How well do first-principles methods describe α-Tl2TeO3?

Volume. In the lab it is 20.07 Å³/atom (diffraction) and 20.17 Å³/atom (298 K, diffraction). Calculations give 19.54 Å³/atom with r2SCAN+rVV10.